Computed values

Calculations on trigonal strontium digermanide with DFT (PBEsol) yield a formation energy per atom of -0.54 eV/atom.
With RPBE, we obtain for orthorhombic lanthanum scandate (space group Pnma) a formation energy per atom of -3.33 eV/atom.
With r2SCAN+D4, we obtain for GaZr2 (space group I4/mcm) a formation energy per atom of -0.53 eV/atom. Experimentally, it has a formation enthalpy of -160 kJ/mol (give or take 0.022, by direct synthesis calorimetry).
Calculations on diopside (CaMgSi2O6) (space group C2/c) with r2SCAN0 yield a formation energy per atom of -3.25 eV/atom. Experimentally, CaMgSi2O6 (C2/c) has a formation enthalpy of -3201 kJ/mol (298.15 K, critical compilation of experimental data).
Calculations on SnGa2GeS6 (space group Fdd2) with rVV10 yield a formation energy per atom of -0.53 eV/atom.
Calculations on rock-salt chromium nitride with RPBE yield a formation energy per atom of -0.34 eV/atom. In the lab, CrN (Fm-3m) shows a formation enthalpy of -123.1 kJ/mol (298 K).
Calculations on mercuric chloride (space group Pnma) with revTPSS (remark: it relaxed far from the starting structure) yield a formation energy per atom of -0.62 eV/atom. In experiments on it, the formation enthalpy is -224.3 kJ/mol (298.15 K).
With hybrid DFT (HSE06), we obtain for CdYb2S4 thiospinel a formation energy per atom of -1.65 eV/atom.
With r2SCAN+D4, we obtain for K2ZnSn2Se6 (space group P4/ncc) a formation energy per atom of -0.85 eV/atom.
Calculations on cubic sodium chlorate with MS2 yield a formation energy per atom of -0.63 eV/atom. Experiment gives it a formation enthalpy of -365.8 kJ/mol (298 K).
Calculations on Ba(IO3)2·H2O (space group C2/c) with hybrid DFT (HSE06) yield a formation energy per atom of -1.01 eV/atom. When it is measured, the formation enthalpy is -1337 kJ/mol for Ba(IO3)2(H2O), or -1.155 eV/atom (monoclinic, 298 K).
With BLYP, we obtain for orthorhombic BaBr2 (space group Pnma) a formation energy per atom of -2.32 eV/atom. As measured, it has a formation enthalpy of -755 kJ/mol, or -2.61 eV/atom (298 K).
Calculations on Hg3AsS4Cl (space group P63mc) with hybrid DFT (HSE06) yield a formation energy per atom of -0.32 eV/atom.
Calculations on perovskite TiYO3 with r2SCANh yield a formation energy per atom of -3.59 eV/atom.
Calculations on monoclinic silver telluride with r2SCAN0 yield a formation energy per atom of -0.20 eV/atom. Experimentally, it has a formation enthalpy of -37.3 kJ/mol, or -0.129 eV per atom.
With r2SCAN0, we obtain for MgCu2-type Zn2Zr a formation energy per atom of -0.40 eV/atom. Experimentally, it has a formation enthalpy of -148 kJ/mol (298 K).